Simulation summary

Q: What does G0W0+BSE give for Sr2AgO2I [No. 166]?
A: The binding energy of the lowest direct exciton is 0.792 eV, the energy of the lowest bright exciton is 3.853 eV and the refractive index at 589 nm with excitons is 2.131.

Q: What does PET-MAD-S 1.6 (machine-learned potential) give for ordered ZnSe0.25Te0.75 [No. 115]?
A: The mean lattice thermal conductivity at 300 K is 15.15 W/(m K), the lattice thermal conductivity across the c axis at 300 K is 15.75 W/(m K), the lattice thermal conductivity along the c axis at 300 K is 13.97 W/(m K) and the mean lattice thermal conductivity at 300 K with a single isotope of each element is 15.76 W/(m K).

Task: estimate the DFT (PBEsol) result for ordered Ga0.6Al0.4Sb [No. 160].
Answer: lowest optical phonon at the zone centre (negative if imaginary) 31.79 cm⁻¹, mean lattice thermal conductivity at 300 K 28.07 W/(m K), lattice thermal conductivity across the c axis at 300 K 29.30 W/(m K) and mean lattice thermal conductivity at 300 K with a single isotope of each element 28.64 W/(m K)

Task: estimate the LDA (VWN) result for TaMoCN [R3m].
Answer: density of states within about 0.2 eV of the Fermi level 0.364 states/eV per atom and mean Fermi velocity 5.540 10⁵ m/s

Q: What does DFT (PBEsol) give for SrN3I [No. 11] (remark: without LO-TO splitting)?
A: The highest zone-center phonon frequency is 2128 cm-1.

Q: What does AK13 give for BeCdSn2As4 [No. 82]?
A: The calculated smallest direct gap is 0.813 eV.

Task: estimate the DFT (PBEsol) result for Ba10LaMg [No. 139].
Answer: formation energy 0.06 eV/atom

Q: What does DFT (PBEsol) give for Cu2GeTe3 [No. 44] (+1% biaxial strain in the (010) plane)?
A: The volume is 26.5 Å³/atom.

Task: estimate the MS-B86bl result for CsYS2 [No. 194].
Answer: volume 30.0 Å³/atom

Q: What does HSEsol give for Ca3LaFe4C4 [No. 107]?
A: The density of states within about 0.4 eV of the Fermi level is 0.352 states/eV per atom and the energy of mixing from CaFeC and LaFeC in the P4/nmm structure is 7.294 meV/atom.

Experimentally, Ge0.3Si0.7 (alloy, Fd-3m) has a highest zone-centre phonon of 499 cm⁻¹ (film, Raman).
Q: What does hybrid DFT (HSE06) give for ordered Ge0.3Si0.7 [No. 44] (remark: without LO-TO splitting)?
A: The highest zone-center phonon frequency is 511 cm-1.

Experiment gives CuAlO2 (R-3m) a highest zone-centre phonon of 767 cm⁻¹ (delafossite, powder, Raman spectroscopy).
Q: What does DFT (PBEsol) give for 3R-CuAlO2 (remark: without LO-TO splitting)?
A: The highest zone-center phonon frequency is 756 cm-1.

Task: estimate the r2SCAN-L result for NaAlSe2 [R3m].
Answer: hole mass (harmonic mean over directions) 0.608 m_e

In the lab, unstrained MoO3 (Pnma) shows a volume of 12.68 Å³/atom (293 K, diffraction).
Task: estimate the rVV10 result for MoO3-II [P21/m] (+3% biaxial strain in the (001) plane).
Answer: volume 13.1 Å³/atom

Q: What does optB88-vdW give for Ca2Pd2CoNiP4 [No. 21]?
A: The volume is 15.9 Å³/atom.

Task: estimate the PBEsol+D3(BJ) result for ordered CuIn0.5Al0.5SSe [No. 5] (remark: doubtful: it includes the strain energy of another functional's geometry).
Answer: formation energy -0.55 eV/atom

Q: What does DFT (r2SCAN) give for Mo5Sn [No. 65]?
A: The density is 10.15 g/cm³, the mean distance to the nearest neighbour is 2.725 Å, the lattice constant a is 4.469 Å, the lattice constant b is 13.49 Å, the lattice constant c is 3.247 Å and the mean distance from the Mo site to its first shell of neighbours is 2.920 Å.

Task: estimate the rev-vdW-DF2 result for HfSe [No. 129].
Answer: density of states within about 0.4 eV of the Fermi level 0.483 states/eV per atom

Q: What does SevenNet-l3i5 (machine-learned potential) give for NaAlGeO4 [No. 82]?
A: The elastic constant C44 is 36.18 GPa, the Poisson's ratio (Hill average) is 0.265, the longitudinal speed of sound in a polycrystal is 5.356 km/s, the transverse speed of sound in a polycrystal is 3.030 km/s and the elastic Debye temperature is 411.1 K.

Task: estimate the BEEF-vdW result for TaIrAuNi [No. 119].
Answer: lowest optical phonon at the zone centre (negative if imaginary) 93.42 cm⁻¹

Q: What does RPA@r2SCAN give for SrYNO [P4/mmm]?
A: The formation energy is -2.32 eV/atom.

Q: What does DFT (PBEsol) give for MgCdZnO3 [P3m1] (-1.5% biaxial strain in the (0001) plane, other dimensions held)?
A: The energy relative to the unstrained cell is 5.106 meV/atom and the mean in-plane stress, positive in tension is -4.034 GPa.

Q: What does hybrid DFT (HSE06) give for ordered K3Au2Br0.5Cl0.5 [No. 139]?
A: The elastic Debye temperature is 136.1 K.

Q: What does HISS give for Nb4Ta3Mo2 [P-3m1]?
A: The calculated band gap is 0.00 eV.

Q: What does DFT (PBEsol) give for Cu2SiSe3 [No. 9]?
A: The volume is 20.3 Å³/atom.

Q: What does TASK give for Cs2NaInBr4 [No. 10]?
A: The hole mass (harmonic mean over directions) is 1.353 m_e.

Task: estimate the vdW-DF-cx result for InAl5P3Sb3 [No. 156].
Answer: volume 26.0 Å³/atom

Task: estimate the SevenNet-l3i5 (machine-learned potential) result for TiCu2Ge [No. 123].
Answer: volume 13.9 Å³/atom

Q: What does HISS+SOC give for Na2ZnGeTe4 [No. 82]?
A: The volume is 33.6 Å³/atom.

Q: What does PET-OMAD-S (machine-learned potential) give for CuAuSn [F-43m]?
A: The bulk modulus is 100 GPa.

Task: estimate the AM05 result for ZrTiFeAl3 [No. 160].
Answer: density of states within about 0.4 eV of the Fermi level 1.032 states/eV per atom, spin polarisation near the Fermi level -8.43 % and largest spin moment on one atom 1.512 μB

Task: estimate the DFT (PBEsol) result for Na3CdH5 [No. 140].
Answer: hole mass (harmonic mean over directions) 0.945 m_e, shear modulus (Hill average) 14.52 GPa, Young's modulus (Hill average) 35.99 GPa, elastic constant C11 37.85 GPa and elastic constant C12 10.88 GPa